Simulation summary

With hybrid DFT (HSE06), we obtain for a (100)-oriented slab of HfO2 (approx. thickness 9 Å, Sn instead of the outermost Hf) an ionization potential of 6.4 eV.
Calculations on a vacancy-ordered double perovskite Cs2TeI6(111) slab (6.7 Å thick) with DFT (r2SCAN) yield an ionization potential of 6.0 eV.
Calculations on a chalcopyrite CdGeAs2(110) slab (16.8 Å thick) with PW91 yield an ionization potential of 4.9 eV.
Calculations on the (11-20) surface of SnSi3 (space group P3m1) (4.0 Å film, hydrogen-capped) with DFT-PBEsol yield an ionization potential of 5.5 eV.
With LAK, we obtain for a two-dimensional (2D) nanosheet of In4TeSe2S (remark: doubtful) an ionization potential of 6.2 eV.
Calculations on a rutile TiO2(101) slab (space group #136) (9.9 Å thick) with DFT (r2SCAN) yield an ionization potential of 7.0 eV. In experiments on TiO2 (P42/mnm), the ionisation energy is 8.2 eV ((110) face).
With rSCAN, we obtain for a chalcopyrite BeSiN2(110) slab (space group #122) (5.8 Å thick) an ionization potential of 6.6 eV.
With r2SCAN+rVV10, we obtain for a Ba3Sc2O6(101) slab (space group #139) (12.1 Å thick) an ionization potential of 4.4 eV.
With DFT (LDA), we obtain for a ZnSiN2(11-20) slab (space group #156) (6.1 Å thick) an ionization potential of 5.7 eV.
Calculations on a two-dimensional (2D) nanosheet of ordered Sb2Se1.5Te1.5 (space group #8) (layer count 1) with DFT (r2SCAN) (remark: doubtful) yield an ionization potential of 5.3 eV.
Calculations on a two-dimensional (2D) nanosheet of Janus SnSSe (2-layer-thick film) with HSEsol (remark: doubtful) yield an ionization potential of 6.9 eV.
Calculations on a ZrO2(100) slab (space group #137) (7.2 Å thick) with DFT (r2SCAN) yield an ionization potential of 6.3 eV.
Calculations on a two-dimensional (2D) nanosheet of hexagonal GaTe (space group #194) (3-layer-thick film) with PBE+D3(BJ) yield an ionization potential of 4.7 eV. Experiment gives GaTe (C2/m) an ionisation energy of 4.95 eV.
Calculations on the (11-20) surface of BaNa2S2 (space group P-3m1) (13.6 Å film) with DFT (r2SCAN) yield an ionization potential of 4.5 eV.
With HSE03, we obtain for a neutral Ge vacancy in a sheet of GeS (32-atom cell) an ionization potential of 5.5 eV.
With DFT (LDA), we obtain for the (110) surface of zinc-blende GaSb (space group F-43m) (6.6 Å film) an ionization potential of 4.8 eV. In the lab, the (110) surface of GaSb (F-43m) shows an ionisation energy of 4.76 eV (single crystal, (110) face, photoelectric threshold).
Calculations on an InGa2AlSb4(11-20) slab (space group #156) (6.6 Å thick) with HSE06+D3(BJ) yield an ionization potential of 5.3 eV.
Calculations on a two-dimensional (2D) nanosheet of CdI2-type MnI2 (3-layer-thick film) with DFT (r2SCAN) (remark: not the ground state) yield an ionization potential of 5.7 eV.
With DFT (r2SCAN), we obtain for a CsO3Cl(100) slab (space group #31) (16.4 Å thick) an ionization potential of 6.6 eV.
With DFT-PBE, we obtain for a two-dimensional (2D) nanosheet of Al5GaSe6 (remark: doubtful) an ionization potential of 5.7 eV.
With DFT-PBEsol, we obtain for a (110)-oriented slab of YScN2 (t_film ≈ 10 Å, surface ∥ parent {100}_cubic, outermost Y → Al) an ionization potential of 4.7 eV.
Calculations on the (11-20) surface of HfOTe (space group P3m1) (7.1 Å film) with DFT-PBEsol yield an ionization potential of 5.7 eV.
Calculations on a Si2P2O(010) slab (space group #36) (12.7 Å thick) with DFT-PBEsol yield an ionization potential of 5.2 eV.
With DFT-PBE, we obtain for a (11-20)-oriented slab of MgSiAs2 (film thickness ~10 Å, plane indexed on the ordered lattice, Bi replacing the outermost As atoms) an ionization potential of 4.3 eV.
With DFT-PBEsol, we obtain for the (10-10) surface of wurtzite BeO (space group P63mc) (18.7 Å film) an ionization potential of 7.1 eV.
Calculations on a sheet of Ge2SSe (under -1.2% of biaxial strain in its plane) with DFT-PBEsol yield an ionization potential of 4.6 eV.
Calculations on a two-dimensional (2D) nanosheet of CdI2-type PtSe2 (2-layer-thick film) with DFT (r2SCAN) yield an ionization potential of 5.0 eV.
With HSE06@PBE, we obtain for a zinc-blende SnC(110) slab (film thickness: 3.6 Å, termination: H) an ionization potential of 5.5 eV.
Calculations on a KF(001) slab (space group #225) (5.4 Å thick) with TPSS yield an ionization potential of 5.9 eV. When KF (Fm-3m) is measured, the ionisation energy is 10.44 eV (photoelectric threshold).
With DFT-PBE, we obtain for an In3NAsSb(11-20) slab (space group #156) (4.2 Å thick) an ionization potential of 5.1 eV.
Calculations on a 3R-LaCuO2(11-20) slab (5.8 Å thick) with hybrid DFT (HSE06) yield an ionization potential of 4.3 eV.
Calculations on a sheet of InGa2Se2S (space group Cm) (2 layers) with DFT-PBE (remark: doubtful) yield an ionization potential of 5.4 eV.